wurtz-kesterite CZSiS (+1% [100] uniaxial strain) was studied in r²SCAN, where its frequency of the lowest Γ-point optical mode (negative values denote imaginary frequencies) equals 70.24 1/cm, its mean high-frequency relative permittivity equals 6.740 and its directionally averaged long-wavelength refractive index equals 2.596.

cubic BaZrO3 (Pm-3m) (+1% uniaxial strain along [001]) was studied in HSE, where its computed band gap Eg equals 4.61 eV. Experimentally, unstrained BaZrO3 (cubic perovskite, Pm-3m) has a band gap of 5.3 eV.

MgLuPdAg (#216) was studied in SevenNet-0 (machine-learned potential), where its V/N equals 19.6 Å³/atom.

Within GGA-PBEsol, MoP2 (C2/m) is found to have a formation energy from the elements of -0.61 eV atom⁻¹.

Within TM, Cd₂Cu (#139) is found to have a DOS within ~0.2 eV of EF of 0.228 states/eV per atom and a ⟨vF⟩ of 13.95 10⁵ m/s.

Mg₂Zn₃CdS₂Se₄ (#1) ((100) in-plane biaxial strain of -3%) was studied in r²SCAN (remark: without LO-TO splitting), where its maximum zone-center phonon frequency (no LO-TO splitting) equals 373 1/cm.

Within r2SCAN+rVV10, potassium aurate(III) (#12) is found to have a harmonic mean of the directional hole effective masses of 1.625 mₑ and a 50th-percentile optical transition energy of 6.380 eV.

Within r²SCAN, LiTaOsGe (#216) is found to have a mass density of 13.09 g/cc, a mean NN distance of 2.648 Å, an a of 6.115 Å and an average of the 8 shortest interatomic distances from the Ge site of 2.648 Å.

Within HSE, FeRuCuAl3 (I4/mmm) is found to have a computed band gap Eg of 0.00 eV.

GaAl₅PAs₅ (#156) was studied in HSEsol, where its computed minimum direct band gap equals 2.143 eV.

Within r²SCAN, InMnSn (#129) is found to have a DOS within ~0.2 eV of EF of 0.372 states/eV per atom and a maximum local spin moment of 3.939 μ_B.

Within GGA-PBEsol, cubic gallium(III) antimonide is found to have a compression modulus of 52 GPa. In the lab, GaSb (F-43m) shows a bulk modulus of 56 GPa (zincblende).

Within HSE, PtAu₅ (#65) ((100) in-plane biaxial strain of -3.6%) is found to have a DOS within ~0.2 eV of EF of 0.216 states/eV per atom, a strain energy of 16.54 meV per atom and a half-trace of the in-plane stress tensor (compression negative) of -5.572 GPa.

Hf2V3Ag (R-3m) was studied in GGA-PBEsol (remark: without LO-TO splitting), where its maximum zone-center phonon frequency (no LO-TO splitting) equals 310 1/cm.

L12 CrNi₃ was studied in MACE-MPA-0 (machine-learned potential), where its frequency of the lowest Γ-point optical mode (negative values denote imaginary frequencies) equals 180.5 1/cm.

BaZn₂Sb (#99) was studied in SCAN+rVV10, where its DOS within ~0.2 eV of EF equals 0.518 states/eV per atom and its ⟨vF⟩ equals 4.086 10⁵ m/s.

Within HSE, CsMg₄P₃ (#123) is found to have a computed minimum direct band gap of 2.182 eV.

CuNb₂S₅O (#1) (+4.5% [010] uniaxial strain) was studied in HSE12s, where its computed band gap Eg equals 0.00 eV.

Within GGA-PBEsol, LuSc3B8 (P6/mmm) is found to have a V/N of 10.1 Å³/atom.

Nb6Mo4CoRu (I4/mmm) was studied in PET-OMat-S (machine-learned potential), where its G_VRH equals 67.37 GPa, its Hill-averaged Young's modulus equals 182.4 GPa, its Γ-point frequency of the computational cell's topmost phonon branch equals 253.3 1/cm, its ΔH_mix relative to Nb₃Mo₂Co (P4/mmm) and Nb₃Mo₂Ru (P4/mmm) equals 4.108 meV per atom, its Poisson's ratio νH in the Hill approximation equals 0.354 and its polycrystalline longitudinal elastic wave velocity vl equals 5.673 km s⁻¹.

Sc₂ZnIn (#225) was studied in HSEsol, where its V/N equals 20.0 Å³/atom.

Within PBEsol+D4, AgBiF₄ (#123) is found to have a frequency of the lowest Γ-point optical mode (negative values denote imaginary frequencies) of 68.13 1/cm, a mean high-frequency relative permittivity of 3.475, a directionally averaged long-wavelength refractive index of 1.864 and a linear birefringence (e-ray index minus o-ray index) of -0.048.

Within BLYP, ordered Rb₀.₈Li₀.₂H (#166) is found to have a harmonic mean of the directional hole effective masses of 1.506 mₑ.

Within MACE-MPA-0 (machine-learned potential), Hf2TiZrN4 (P2/m) (remark: without LO-TO splitting) is found to have a maximum zone-center phonon frequency (no LO-TO splitting) of 538 1/cm.

Within rVV10, ZrTiTe4 (C2/m) (-1.2% uniaxial strain along [100]) is found to have a DOS within ~0.2 eV of EF of 0.414 states/eV per atom, a strain energy of 0.535 meV per atom and an axial stress under uniaxial loading (tensile positive) of -0.504 GPa.

Mg₄Mn₄SnSi₂Ge (#107) was studied in r²SCAN, where its mass density equals 4.338 g/cc, its mean NN distance equals 2.622 Å, its a equals 5.745 Å, its c-axis lattice parameter equals 13.09 Å, its avg. distance from Si to its 4 NNs equals 2.503 Å and its avg. distance from Sn to its 4 NNs equals 2.709 Å.

Within GGA-PBEsol, CaHgI₂ (#166) is found to have a conduction-band effective mass of 0.85 mₑ.

Hg2SnSiAs4 (I-4) (+2% biaxial strain in the (001) plane) was studied in GGA-PBEsol, where its V/N equals 26.3 Å³/atom.

ordered Ga₀.₄Al₀.₆Sb (#160) (at 4 gigapascals) was studied in MACE-MPA-0 (machine-learned potential), where its V/N equals 28.0 Å³/atom.

ZrTi₂B₆ (#166) was studied in r²SCAN, where its mass density equals 5.069 g/cc, its mean NN distance equals 1.987 Å, its a equals 5.329 Å, its c-axis lattice parameter equals 10.06 Å and its average of the 12 shortest interatomic distances from the Zr site equals 2.449 Å.

ScGa₂ (#191) was studied in r²SCAN, where its V/N equals 17.5 Å³/atom. Experimentally, ScGa2 (Imma) has a volume of 18.06 Å³/atom (diffraction).

CaMg5Sb4 (P-3m1) was studied in r²SCAN, where its V/N equals 27.4 Å³/atom.